Calculated properties

formula	symmetry	case	experimental value	method	remark	atomic volume [A^3/atom]
KTlTeCl6	R-3m	superlattice with a 2 + 2 repeat	-	r2SCAN meta-GGA	-	29
Cs2Sn2IBr4Cl	P4/mmm	1 + 1 superlattice	-	PET-OMat-S (machine-learned potential)	-	42
TiSiN2O	Cc	-	-	SevenNet-l3i5 (machine-learned potential)	-	14
MgSeO	R3m	-	-	MACE-MPA-0 (machine-learned potential)	-	16
CoNiAg2Cu4	P4/mmm	superlattice with a 1 + 1 repeat	-	DFT (PBEsol)	not the ground state	12
AlInGa4P6	P3m1	2 + 2 superlattice	-	MACE-MPA-0 (machine-learned potential)	-	22
NaLiAs2Se4	Cm	superlattice with a 2 + 2 repeat	-	PET-OMAD-S (machine-learned potential)	-	22
ordered Hf0.5Ti0.5C	C2/m	-	-	PET-OMat-S (machine-learned potential)	-	11
Mn2Fe2CoNi	P4mm	superlattice with a 1 + 1 repeat	-	PET-OMat-S (machine-learned potential)	-	12
CdAg	P-6m2	superlattice with a 1 + 1 repeat	CdAg (Pm-3m): volume = 18.46 Å³/atom (diffraction)	PET-MAD-S 1.6 (machine-learned potential)	-	19
Fe2PdPtNi4	Pmm2	superlattice with a 1 + 1 repeat	-	DFT (PBEsol)	-	12
anti-Ruddlesden–Popper Ca4As2O	-	-	-	DFT (PBEsol)	-	22
LaYH2O4	Pm	superlattice with a 1 + 1 repeat	-	MACE-MPA-0 (machine-learned potential)	-	12
ordered Sn0.5Ge0.5S	Cm	-	-	TPSS	-	23
LiBiTe2	I41/amd	-	-	DFT (PBEsol)	-	29
Cu2ZnSnSe2S2	C2	1 + 1 superlattice	-	DFT (PBEsol)	-	21
HfZrS2Se2	P3m1	2 + 2 superlattice	-	PBE+D3(BJ)	-	23
Li2BrCl	R-3m	2 + 2 superlattice	-	r2SCAN meta-GGA	-	19
Th2P2SeS	P4mm	superlattice with a 1 + 1 repeat	-	DFT (PBEsol)	-	22
ordered CsI0.5Br0.5	P4/mmm	superlattice with a 1 + 1 repeat	-	PET-OMat-S (machine-learned potential)	-	47
LaCeCu2Sn2	P-6m2	superlattice with a 2 + 2 repeat	-	SevenNet-0 (machine-learned potential)	-	24
Ru2ZnGe	P4/mmm	-	-	PET-OMat-S (machine-learned potential)	-	14
NbMoSe2S2	P-6m2	superlattice with a 4 + 4 repeat	-	GFN1-xTB (tight binding)	doubtful: it relaxed to a cell whose proportions differ from the given one's by over 8%	18
In3GaTe2Se2	P3m1	-	-	rev-vdW-DF2	-	32